When BaSiN2 (Cmce) is measured, a = 5.605, b = 11.361, c = 7.585 Å (150 K, diffraction, on the paper's own axes). Within PBE, BaSiN2 in Cmce (+2% uniaxial strain along [010]) is found to have a unit-cell parameter a of 5.643 angstrom, a b of 11.82 angstrom, a lattice parameter c of 7.612 angstrom, a mass per unit volume of 5.060 g/cm³, a mean NN distance of 2.016 angstrom and a d_min(N–first shell) of 1.733 angstrom.
Within PET-OMAD-S (machine-learned potential), CoN in F-43m (-1.2% uniaxial strain along [111]) is found to have a strain-induced change in total energy of 0.441 meV atom⁻¹ and an applied uniaxial stress (σ > 0 for tension) of -1.375 GPa.
Pb4Se3Te in P4mm was studied in LDA (remark: doubtful: the gap is so narrow that the bands may be inverted), where its me* equals 0.36 m₀.
Within PBEsol, TaSbO5 in Pmma, no. 51 is found to have a unit-cell parameter a of 3.892 angstrom, a b of 3.833 angstrom, a lattice parameter c of 12.88 angstrom, a mass per unit volume of 6.615 g/cm³ and a mean NN distance of 1.936 angstrom.
Within r2SCAN, Ni3AuIn2 in I4mm, no. 107 (remark: doubtful: it includes the strain energy of another functional's geometry) is found to have a ΔEf of -0.04 eV per atom.
When Ba2BiTaO6 (R-3) is measured, the band gap is 3.2 eV (film, 40 nm, optical absorption). Within rev-vdW-DF2, Ba2BiTaO6 in Pmm2, no. 25 is found to have a calculated smallest valence-to-conduction band gap at the same k-point of 2.330 eV.
Within PBEsol, Na3GaO3 in C2/m, no. 12 is found to have an orientationally averaged electronic relative permittivity εr,∞ of 2.986 and a static refractive index n(0) averaged over directions of 1.728.
Within r2SCAN, SiGe2N4 in P2_1/m, no. 11 (ε_biax = +1.5% in the (001) plane) is found to have a cell volume per atom of 11.9 Å³ per atom.
Within PET-MAD-S 1.6 (machine-learned potential), barium selenite in P2_1/m, no. 11 is found to have a K0 of 50 GPa.
Within r²SCAN0, ordered Hf0.5Ti0.5O2 in P-4m2, no. 115 is found to have a calculated smallest valence-to-conduction band gap at the same k-point of 5.011 eV.
ordered Mg0.5Zn0.5O in Cm, no. 8 was studied in MACE-MPA-0 (machine-learned potential), where its ΔEf equals -2.14 eV per atom.
Within MACE-MPA-0 (machine-learned potential), Pd3Au3Sn2 in R-3m, no. 166 is found to have a cell volume per atom of 18.4 Å³ per atom.
FeCu3 in P4/mmm, no. 123 was studied in PBEsol, where its cell volume per atom equals 11.5 Å³ per atom.
Within PBEsol+D3(BJ), ordered ZnS0.6Te0.4 in I-4m2, no. 119 is found to have a me* of 0.13 m₀.
Within PBE, tungsten triselenide in Pm-3m, no. 221 is found to have a cell volume per atom of 30.2 Å³ per atom.
Within GFN1-xTB (tight binding), ordered Ga0.875Al0.125P0.375As0.625 in Cm, no. 8 is found to have a lowest optical-branch frequency at the BZ center (negative for an imaginary mode) of 51.35 cm⁻¹.
Co5Cu in P-6m2, no. 187 was studied in MEAM (force field), where its K0 equals 194 GPa.
Pb5SnSe6 in P2/m, no. 10 (ε_biax = -0.8% in the (010) plane) was studied in r2SCAN, where its cell volume per atom equals 28.9 Å³ per atom.
PtPdNi2Ge4 in Pm (+1% biaxial strain in the (001) plane) was studied in r2SCAN (remark: doubtful: the average over energy may be far from the value at the Fermi level itself, and can even change the other way), where its DOS near EF (about ±0.2 eV) equals 0.277 states/eV per atom.
2H-copper gallium oxide in P6_3/mmc, no. 194 was studied in r²SCAN+rVV10 (remark: doubtful: it includes the strain energy of another functional's geometry), where its energy difference ΔE relative to Cmmm (form 1) equals -273.3 meV atom⁻¹.
Al2CS in R3m (-1% uniaxial strain along [11-20]) was studied in PBE0, where its calculated smallest valence-to-conduction band gap at the same k-point equals 3.276 eV.
WMo2ReS8 in Pmm2, no. 25 (uniaxial [001] strain of +0.75%) was studied in PBE+D3(BJ), where its longest S–neighbour distance in the first coordination sphere equals 2.446 angstrom and its strain averaged over the two transverse directions equals -0.125 %.
Within MS2, cubic potassium bismuthide in Fm-3m, no. 225 is found to have a me* of 0.08 m₀.
Cd2Sn2GeO8 in C2/m, no. 12 was studied in TPSS, where its ΔEf equals -1.46 eV per atom.